| Formula | Space group | Theory | Shear modulus [GPa] | Young's modulus [GPa] | experiment |
|---|---|---|---|---|---|
| triclinic monocalcium aluminate | No. 2 | DFT (r2SCAN) | 81 | 207 | - |
| tetragonal Th3O4NH | No. 119 | DFT (r2SCAN) | 89 | 228 | - |
| hydrated lime-II | - | r²SCAN+rVV10 | 37 | 92 | Ca(OH)2 (P-3m1): shear modulus = 20.9 GPa (single crystal, Brillouin scattering), Young's modulus = 51.4 GPa (single crystal, Brillouin scattering) |
| monoclinic Na2SiS3 | No. 9 | r²SCAN+rVV10 | 10 | 26 | - |
| monoclinic Cs3TaSnSb4 | No. 4 | DFT (r2SCAN) | 5 | 13 | - |
| orthorhombic YSiTe | No. 62 | DFT (r2SCAN) | 30 | 75 | - |
| tetragonal V2Ga | No. 140 | DFT (PBE) | 82 | 209 | - |
| hexagonal BaBeSi | No. 194 | r²SCAN+rVV10 | 37 | 89 | - |